Computed values

DFT-PBE gives monoclinic Sn₂Si₄C₅Ge (space group Pm, #6) a cell length a of 5.907 Å, a b-axis lattice constant of 3.327 Å, a unit-cell edge length c of 8.467 Å, a mass density of 4.815 g/cm^3, a nearest-neighbor distance averaged over all atoms of 1.975 Å and an angle β between the conventional lattice vectors a and c of 91.09 degrees. DFT-PBE predicts that tetragonal SrZrPd₄Ga₄ (space group P4mm, #99) (-3% biaxial strain in the (001) plane) has a cell length a of 4.058 Å, a unit-cell edge length c of 11.24 Å, a mass density of 7.923 g/cm^3, a nearest-neighbor distance averaged over all atoms of 2.617 Å, a shortest Sr–X distance (X in the first shell) of 3.142 Å and a maximum first-shell Sr–neighbour separation r_max of 3.588 Å. DFT-PBEsol predicts that Pb2SnTiO6 (space group P4/mmm) (at 6 GPa) has a cell length a of 3.967 Å, a unit-cell edge length c of 7.886 Å, a mass density of 9.058 g/cm^3, a nearest-neighbor distance averaged over all atoms of 2.110 Å, a shortest Pb–X distance (X in the first shell) of 2.744 Å and a maximum first-shell Pb–neighbour separation r_max of 2.850 Å. DFT-PBE gives CuAu-ordered GaAlN₂ (+1.5% uniaxial strain along [001]) a cell length a of 3.152 Å, a unit-cell edge length c of 4.529 Å, a mass density of 4.602 g/cm^3, a nearest-neighbor distance averaged over all atoms of 1.926 Å, a shortest Ga–X distance (X in the first shell) of 1.972 Å and a maximum first-shell Ga–neighbour separation r_max of 1.972 Å. DFT-PBE gives orthorhombic SrAl₂HfO₆ (space group Imm2, #44) (+1% biaxial strain in the (100) plane) a cell length a of 5.346 Å, a b-axis lattice constant of 7.584 Å, a unit-cell edge length c of 5.302 Å, a mass density of 6.428 g/cm^3, a nearest-neighbor distance averaged over all atoms of 1.976 Å and a shortest Al–X distance (X in the first shell) of 1.861 Å. DFT-r2SCAN predicts that orthorhombic YAgSTe (space group Pmm2, #25) (-2% biaxial strain in the (001) plane) has a cell length a of 4.337 Å, a b-axis lattice constant of 5.053 Å, a unit-cell edge length c of 4.634 Å, a mass density of 5.827 g/cm^3, a nearest-neighbor distance averaged over all atoms of 2.657 Å and a shortest Ag–X distance (X in the first shell) of 2.586 Å. DFT-r2SCAN gives tetragonal Cd₃SnS₂Te₂ (space group P4/mmm, #123) (at 2 GPa) a cell length a of 4.096 Å, a unit-cell edge length c of 11.76 Å, a mass density of 6.527 g/cm^3, a nearest-neighbor distance averaged over all atoms of 2.835 Å, a shortest Cd–X distance (X in the first shell) of 2.775 Å and a maximum first-shell Cd–neighbour separation r_max of 3.105 Å. DFT-PBEsol gives In3SbBi2 (space group P3m1) a cell length a of 4.688 Å, a unit-cell edge length c of 11.49 Å, a mass density of 6.713 g/cm^3 and a nearest-neighbor distance averaged over all atoms of 2.857 Å. DFT-PBEsol gives orthorhombic LiInSn₂O₆ (space group Pmm2, #25) a cell length a of 3.453 Å, a b-axis lattice constant of 7.924 Å, a unit-cell edge length c of 5.038 Å, a mass density of 5.483 g/cm^3, a nearest-neighbor distance averaged over all atoms of 2.005 Å and a shortest O–X distance (X in the first shell) of 1.935 Å. DFT-PBE gives alpha-BiB₃O₆ (space group C2, #5) a cell length a of 6.883 Å, a b-axis lattice constant of 5.580 Å, a unit-cell edge length c of 6.697 Å, a mass density of 4.512 g/cm^3, a nearest-neighbor distance averaged over all atoms of 1.457 Å and an angle β between the conventional lattice vectors a and c of 105.1 degrees. Measurements on BiB3O6 (C2) find a = 7.116, b = 4.993, c = 6.508 Å (monoclinic, crystal structure from earlier work, on the paper's own axes) and a density of 4.9 g/cm³. DFT-PBE predicts that orthorhombic Tm₂FeC₄ (space group Ibam, #72) has a cell length a of 7.439 Å, a b-axis lattice constant of 9.423 Å and a unit-cell edge length c of 4.972 Å. PBE+U predicts that monoclinic SrMn₃O₆ (space group C2/m, #12) has a cell length a of 21.00 Å, a b-axis lattice constant of 3.997 Å, a unit-cell edge length c of 5.712 Å and an angle β between the conventional lattice vectors a and c of 98.40 degrees. DFT-PBE gives rhombohedral Mg₄ZnO₅ (space group R3̄m, #166) (+1.5% biaxial strain in the (10-10) plane) a cell length a of 3.015 Å, a unit-cell edge length c of 37.49 Å, a mass density of 4.051 g/cm^3, a nearest-neighbor distance averaged over all atoms of 2.122 Å, a shortest Zn–X distance (X in the first shell) of 2.139 Å and a maximum first-shell Zn–neighbour separation r_max of 2.199 Å. DFT-PBEsol gives HfZr3N4 (space group P-6m2) (-0.75% biaxial strain in the (0001) plane) a cell length a of 3.130 Å, a unit-cell edge length c of 10.89 Å, a mass density of 9.130 g/cm^3, a nearest-neighbor distance averaged over all atoms of 2.257 Å, a shortest Hf–X distance (X in the first shell) of 2.245 Å and a maximum first-shell Hf–neighbour separation r_max of 2.245 Å. DFT-PBE gives monoclinic HgZn₂O₃ (space group Cm, #8) a cell length a of 12.32 Å, a b-axis lattice constant of 3.367 Å, a unit-cell edge length c of 8.448 Å, a mass density of 7.442 g/cm^3, a nearest-neighbor distance averaged over all atoms of 2.029 Å and an angle β between the conventional lattice vectors a and c of 105.0 degrees. DFT-PBE predicts that rhombohedral Er₄PrNi₃Al₁₂ (space group R3̄m, #166) has a cell length a of 6.159 Å and a unit-cell edge length c of 34.20 Å.